{"compound": "SrCuBiS3", "space_group": "Cmcm, orthorhombic", "method": "DFT (LDA)", "calculated bandgap [eV]": 1.50}
{"compound": "CsPbInCl6", "space_group": "P312", "system": "-2.4% uniaxial strain along [11-20], other dimensions held", "method": "MACE-MPA-0 (machine-learned potential)", "minimum optical phonon frequency ω_min at the Γ point (imaginary modes negative) [cm-1]": 20.72}
{"compound": "PbCd4SeTe4", "space_group": "R3m, rhombohedral", "method": "vdW-DF3-opt1", "calculated bandgap [eV]": 0.42}
{"compound": "SeO2", "space_group": "P4_2/mbc, tetragonal", "system": "-3% biaxial strain in the (001) plane", "method": "MACE-MPA-0+D3(BJ) (machine-learned potential)", "E_strained − E_unstrained [meV/atom]": 6.538, "average in-plane stress (tensile positive) [GPa]": -2.615}
{"compound": "Cu2CdGeSe2S2", "space_group": "P1, triclinic", "method": "DFT-PBEsol", "incompressibility [GPa]": 72}
{"compound": "Bi2N", "space_group": "I41/amd", "method": "hybrid DFT (HSE06)", "minimum optical phonon frequency ω_min at the Γ point (imaginary modes negative) [cm-1]": -206.0}
{"compound": "MgHg6Se5Te2", "space_group": "R3m", "method": "hybrid DFT (HSE06)", "formation enthalpy [eV atom⁻¹]": -0.42}
{"compound": "NiPd4Al5", "space_group": "P4/mmm, tetragonal", "method": "LAK", "near-Fermi-level density of states (DOS, window half-width ≈ 0.2 eV) [states/eV per atom]": 0.317}
{"compound": "Au3AsTe4", "space_group": "I-42m, tetragonal", "method": "PET-OMat-S (machine-learned potential)", "minimum optical phonon frequency ω_min at the Γ point (imaginary modes negative) [cm-1]": 27.25}
{"compound": "Ba2RhVO6", "space_group": "Fm-3m", "method": "DFT-PBEsol", "remark": "doubtful: the gap is so narrow that the bands may be inverted", "direction-averaged hole mass m_h (harmonic mean) [mₑ]": 2.090}
{"compound": "MnTe", "space_group": "Cmc21", "method": "DFT (r2SCAN)", "volume per atom [Å³ per atom]": 31.5, "expt.": "MnTe (P63/mmc): volume = 25.08 Å³/atom (diffraction)"}
{"compound": "Mg3Pt2Cu", "space_group": "P4/mmm", "method": "DFT (r2SCAN)", "formation enthalpy [eV atom⁻¹]": -0.62}
{"compound": "BaAg2SiSTe3", "space_group": "Cm, monoclinic", "method": "BEEF-vdW", "volume per atom [Å³ per atom]": 31.7}
{"compound": "PbCdSTe", "space_group": "R3m, rhombohedral", "method": "GW (G0W0 from r2SCAN)", "calculated E_g (direct) [eV]": 2.007}
{"compound": "CaCu2Si", "space_group": "R-3m, rhombohedral", "method": "PET-MAD-S 1.6 (machine-learned potential)", "Hill shear modulus [GPa]": 43.79, "Young's modulus E in the Hill approximation [GPa]": 110.1, "elastic stiffness constant C11 [GPa]": 194.4, "elastic stiffness constant C12 [GPa]": 48.07, "elastic stiffness constant C13 [GPa]": 26.93, "elastic stiffness constant C33 [GPa]": 114.3}
{"compound": "Cu2In", "space_group": "Cmcm, orthorhombic", "system": "+0.5% biaxial strain in the (001) plane", "method": "DFT (r2SCAN)", "distance from indium to the furthest atom in its first coordination sphere [angstrom]": 3.422, "out-of-plane strain normal to (001) [%]": -0.507}